{"compound": "CuInI4", "space_group": "R-3m, no. 166", "system": "(0001)-plane biaxial strain: +3%, cell clamped out of plane", "method": "PBE+D3(BJ)", "mean distance to the nearest neighbour [Å]": 2.970, "shortest distance from In to its first shell of neighbours [Å]": 3.089, "longest distance from In to its first shell of neighbours [Å]": 3.093}
{"compound": "WMo2S6", "space_group": "Cm", "system": "+1.5% uniaxial strain along [010]", "method": "MACE-MPA-0+D3(BJ) (machine-learned potential)", "energy relative to the unstrained cell [meV/atom]": 3.300, "uniaxial stress, positive in tension [GPa]": 3.948}
{"compound": "Y3TiO6", "space_group": "P-62m, no. 189", "method": "HSEsol", "largest spin moment on one atom [μB]": 0.724}
{"compound": "SnSi3O8", "space_group": "Imm2, no. 44", "method": "SevenNet-l3i5 (machine-learned potential)", "formation energy [eV/atom]": -2.25}
{"compound": "Cs2CuInBr6", "space_group": "Fm-3m, no. 225", "method": "DFT-PBE", "density [g/cm³]": 4.681, "mean distance to the nearest neighbour [Å]": 2.942, "lattice constant a [Å]": 10.94, "mean distance from the Cu site to its 6 nearest neighbours [Å]": 2.701}
{"compound": "Sr2AlNbO6", "space_group": "P4/mmm, no. 123", "method": "SevenNet-l3i5 (machine-learned potential)", "lowest optical phonon at the zone centre (negative if imaginary) [cm⁻¹]": -38.03}
{"compound": "Li2TaNbO6", "space_group": "P4/mmm, no. 123", "method": "SevenNet-l3i5 (machine-learned potential)", "formation energy [eV/atom]": -2.44}
{"compound": "LuScTa2Se8", "space_group": "Cm, no. 8", "system": "biaxially strained by -1.5% in the (010) plane", "method": "DFT-PBE", "electron effective mass [m_e]": 0.44}
{"compound": "CaMn2Sb2", "space_group": "P-3m1", "system": "at 4 GPa", "method": "DFT-PBEsol", "volume [Å³/atom]": 22.4}
{"compound": "HfMoS4", "system": "sheet, on the lattice of TiMoS4", "method": "DFT-PBE", "computed band gap [eV]": 0.00}
{"compound": "CdZnNb2S7", "space_group": "C2, no. 5", "system": "biaxially strained by +0.75% in the (001) plane", "method": "PBE0@PBE", "computed band gap [eV]": 2.29}
{"compound": "Pb4IBr7", "space_group": "Cm, no. 8", "method": "DFT-PBEsol", "hole mass (harmonic mean over directions) [m_e]": 0.959}
{"compound": "GeSi2N4", "space_group": "P2_1/m, no. 11", "system": "(001)-plane biaxial strain: +2%, cell clamped out of plane", "method": "HSE06@PBE", "computed band gap [eV]": 4.52}
{"compound": "GeSi2", "space_group": "P3m1, no. 156", "method": "DFT-r2SCAN", "volume [Å³/atom]": 20.9}
{"compound": "rutile-type CoF2", "system": "(001)-plane biaxial strain: -4.5%, cell clamped out of plane", "method": "PBE+U", "largest spin moment on one atom [μB]": 2.670, "experimental value": "unstrained CoF2 (P42/mnm): ordered moment = 2.57 μB (for Co, at a low temperature)"}
{"compound": "Li2TeO4", "space_group": "Cmcm, no. 63", "method": "DFT-PBEsol", "density [g/cm³]": 4.113, "mean distance to the nearest neighbour [Å]": 1.883, "lattice constant a [Å]": 5.884, "lattice constant b [Å]": 8.947, "lattice constant c [Å]": 6.304, "mean distance from the Te site to its 4 nearest neighbours [Å]": 1.841, "experimental value": "Li2TeO4 (tetragonal, distorted inverse spinel, P4122): density = 4.48 g/cm³ (measured density)"}